Simulation summary

ScCu₂Ga₄ (space group #166) / HSE12s / atomic volume: 16.2 Å^3/atom
SrGaN (space group #129) / rev-vdW-DF2 / atomic volume: 18.7 Å^3/atom
GaAlNP (space group #160), 2 GPa / HSE06 / atomic volume: 15.2 Å^3/atom
La₃YSb₂Se₂ (space group #6) / r2SCAN / atomic volume: 30.6 Å^3/atom
pyrite-type CdO₂, -1.2% (110) biaxial strain / vdW-DF-C09 / atomic volume: 12.4 Å^3/atom
SrYScTe₄ (space group #10), +2.4% (001) biaxial strain / r2SCAN / atomic volume: 37.1 Å^3/atom
Hf5Pt3 (space group P-4m2) / LDA / atomic volume: 17.7 Å^3/atom
AuAgCl₆ (space group #148) / r2SCAN / atomic volume: 24.3 Å^3/atom
ZrCu₂In (space group #225), 8 GPa / WC / atomic volume: 15.2 Å^3/atom; vs measured: ZrCu2In (Fm-3m) at ambient pressure: volume 16.15 Å³/atom (diffraction)
MgPtO₃ (space group #161) / optB86b-vdW / atomic volume: 10.7 Å^3/atom
NaBiTi₂O₆ (space group #99) / SevenNet-0 (machine-learned potential) / atomic volume: 13.5 Å^3/atom
delafossite AgInO2 (space group R-3m), -1.2% uniaxial strain along [1-100] / LDA / atomic volume: 14.3 Å^3/atom; vs measured: unstrained AgInO2 (R-3m): volume 14.63 Å³/atom (diffraction)